First-principles data

Crystal  Space group  Case  Method  Remark  Result  expt.
delafossite CrCuO2  -  P = 6 GPa  PET-OMat-S (machine-learned potential)  -  volume per atom 12 Å3/atom  CrCuO2 (R-3m) at ambient pressure: volume = 10.91 Å³/atom (diffraction)
BaPb2C2O6F2  R-3m  -0.75% biaxial strain in the (10-10) plane  rev-vdW-DF2  -  out-of-plane strain normal to (10-10) 0.598 %  -
Cd4Hg2Se3Te3  #156  -  r2SCAN+D3(BJ)  -  lowest Γ-point phonon frequency excluding acoustic modes (imaginary reported as negative) 15.94 cm^-1  -
ordered Al0.5In0.5N  #166  +2.25% strain applied along the [0001] axis  HSE06@PBE  -  computed bandgap energy 3.0 eV  Al0.5In0.5N (alloy, wurtzite, P63mc): optical gap = 2.56 eV (film, sputtered on sapphire, degenerate n-type 10^20-10^21 cm-3, Burstein-Moss shifted)
MnPTe3  -  2D form  DFT-PBEsol  doubtful: it includes the strain energy of another functional's geometry  enthalpy of formation 0.1 eV per atom  -
AsGa3NP  #156  -  PET-OMat-S (machine-learned potential)  -  lowest Γ-point phonon frequency excluding acoustic modes (imaginary reported as negative) 61.69 cm^-1  -
Hf2O6PbSn  #38  -1% equibiaxial strain in (010)  DFT (r2SCAN)  -  longest Sn bond length in the first coordination shell 2.149 Å; out-of-plane strain normal to (010) 0.771 %  -
Na2NiO2  #139  -  DFT-PBEsol  not the ground state  largest local spin magnetic moment μ_spin 1.234 μB  -